## Y2AuCu (No. 225)
GGA-PBEsol results
cell volume per atom: 21.3 Å3/atom

## BaMg2AsBi (P3m1)
HSE results
cell volume per atom: 30.4 Å3/atom

## Pd3Se4 (No. 12)
HSE results
cell volume per atom: 19.5 Å3/atom

## Rh2Co3 (No. 139), at 2 gigapascals
GGA-PBEsol results
cell volume per atom: 11.6 Å3/atom

## CdI2-type HfSe2, +3% [0001] uniaxial strain
rev-vdW-DF2 results
cell volume per atom: 25.5 Å3/atom

## Cs2AlH4F (No. 123)
r²SCAN results
cell volume per atom: 20.1 Å3/atom

## C14H16Cl2N2O6 (No. 2), at 0.5 gigapascals
rVV10 results
cell volume per atom: 9.2 Å3/atom
observed: C14H16Cl2N2O6 (P-1) at ambient pressure: volume 9.91 Å³/atom (180 K, diffraction)

## LaY2Co2B2O3 (No. 139), -0.5% (001) biaxial strain
PET-OMat-S (machine-learned potential) results
cell volume per atom: 12.5 Å3/atom

## eta2-AlCu (C2/m)
GGA-PBEsol results
cell volume per atom: 13.6 Å3/atom
observed: volume 14.03 Å³/atom (diffraction)

## Sc4SeS4 (No. 12)
GGA-PBEsol results
cell volume per atom: 19.6 Å3/atom

## NS2 (No. 102), at 2 gigapascals
r2SCAN+D3(BJ) results
cell volume per atom: 17.5 Å3/atom

## ordered Al0.25In0.125Ga0.625As0.875Sb0.125 (No. 6), +0.5% [001] uniaxial strain
MACE-MPA-0 (machine-learned potential) results
cell volume per atom: 25.1 Å3/atom

## FeCoNi3 (R3m)
PET-OMat-S (machine-learned potential) results
cell volume per atom: 10.9 Å3/atom

## ordered Mg0.4Cd0.6S0.8Te0.2 (No. 160)
GGA-PBEsol results
cell volume per atom: 25.8 Å3/atom

## ordered In0.5Ga0.375Al0.125As (No. 115), +3% [110] uniaxial strain
GGA-PBEsol results
cell volume per atom: 25.7 Å3/atom

## Ag2CdGeO3Se (No. 8)
GGA-PBEsol results
cell volume per atom: 16.4 Å3/atom

## Sc6IrCo (I4/mmm)
PET-OMat-S (machine-learned potential) results
cell volume per atom: 20.8 Å3/atom

## In2Ga5PSb6 (No. 160)
r²SCAN results
cell volume per atom: 29.4 Å3/atom

## Fe3AlInSi3 (No. 2), +1% (001) biaxial strain
MACE-MPA-0 (machine-learned potential) results
cell volume per atom: 13.1 Å3/atom

## Fe3Ni (P4/mmm)
MACE-MPA-0 (machine-learned potential) results
cell volume per atom: 11.8 Å3/atom

## corundum-type Mg4Ta2O9, at 12 gigapascals
r²SCAN results
cell volume per atom: 10.1 Å3/atom
observed: Mg4Ta2O9 (P-3c1) at ambient pressure: volume 10.82 Å³/atom (diffraction)

## Pt2Co3 (P-3m1)
SevenNet-0 (machine-learned potential) results
cell volume per atom: 15.0 Å3/atom

## LaYAg3Zn (No. 8)
GGA-PBEsol results
cell volume per atom: 21.6 Å3/atom

## Ge7C (No. 215), -0.8% (111) biaxial strain
GFN1-xTB (tight binding) results
cell volume per atom: 21.1 Å3/atom